Calculated properties

We ran r2SCAN meta-GGA on Li2ZrBi2 (space group P-3m1, No. 164) and found that its volume is 24.6 Å³/atom.
We ran r2SCAN meta-GGA on Zr6CN5 (space group P-31m, No. 162) and found that its volume is 12.2 Å³/atom.
We ran r2SCAN meta-GGA on TbReCo (space group Imma) and found that its volume is 17.3 Å³/atom.
We ran r2SCANh on MgGa(CN2)2F (space group P-1) and found that its volume is 11.6 Å³/atom.
We ran r2SCAN+rVV10 on full-Heusler Fe2TiGe and found that its volume is 11.7 Å³/atom.
When Y4HgMo3O16 (space group P2/c, No. 13) is calculated with r2SCAN meta-GGA, the volume is 12.9 Å³/atom.
We ran DFT (PBEsol) on LiTi4N5 (space group I4/m, No. 87) and found that its volume is 9.1 Å³/atom.
Experiment gives MgAl2O4 (Fd-3m) a volume of 9.45 Å³/atom (diffraction). When MgAl2O4 (space group R-3, No. 148) is calculated with r2SCAN meta-GGA, the volume is 12.1 Å³/atom.
As measured, BaZnO2 (P3121) has a volume of 16.84 Å³/atom (diffraction). When BaZnO2 (space group P3121, No. 152) is calculated with r2SCAN meta-GGA, the volume is 16.8 Å³/atom.
We ran DFT (PBEsol) on Sc3GaO (space group Pm-3m) and found that its volume is 15.9 Å³/atom.
We ran r2SCAN meta-GGA on TaGeSi (space group I4mm, No. 107) and found that its volume is 15.3 Å³/atom.
We ran r2SCAN meta-GGA on Ta2Hg (space group I4/mmm) and found that its volume is 18.7 Å³/atom.
In the lab, ZrSi2 (Cmcm) shows a volume of 16.71 Å³/atom (diffraction). We ran r2SCAN meta-GGA on ZrSi2 (space group P42/nmc, No. 137) and found that its volume is 16.8 Å³/atom.
We ran r2SCAN+rVV10 on ZrTiO4 (space group P2/c, No. 13) and found that its volume is 10.5 Å³/atom.
We ran r2SCAN meta-GGA on BeSiS3 (space group C2221, No. 20) and found that its volume is 18.2 Å³/atom.
When Hf2CN (space group R-3m) is calculated with r2SCAN meta-GGA, the volume is 12.1 Å³/atom.
Experiment gives VO(SO4) (Pnma) a volume of 11.72 Å³/atom (diffraction). We ran r2SCAN+U on VO(SO4) (space group C2, No. 5) and found that its volume is 11.2 Å³/atom.
When CsSn2As3 (space group P-4m2, No. 115) is calculated with HSE06 hybrid DFT, the volume is 32.0 Å³/atom.
We ran r2SCAN meta-GGA on Sr4Dy2NiAl2O11 (space group C2/m, No. 12) (no spin) and found that its volume is 12.5 Å³/atom.
We ran r2SCAN+rVV10 on BaLa2Au2ZnSb4 (space group I-42d, No. 122) and found that its volume is 27.0 Å³/atom.
When MnNi2Al3 (space group P-3m1, No. 164) is calculated with r2SCAN meta-GGA, the volume is 12.6 Å³/atom.
When MgNiF6 (space group R-3, No. 148) is calculated with r2SCAN meta-GGA, the volume is 11.0 Å³/atom.
We ran r2SCAN+rVV10 on CsRbGeCl6 (space group F-43m) and found that its volume is 27.7 Å³/atom.
When Cs3SrBiZrTe3 (space group P21) is calculated with r2SCAN meta-GGA, the volume is 48.5 Å³/atom.